Simulation summary

Measurements on unstrained Ga1 In1 O3 (P63/mmc) find a volume of 11.42 Å³/atom (diffraction). When Ga1 In1 O3 (space group R32, No. 155) (+1.5% biaxial strain in the (10-10) plane) is calculated with PET-OMAD-S (machine-learned potential), the atomic volume is 11.4 Å3/atom.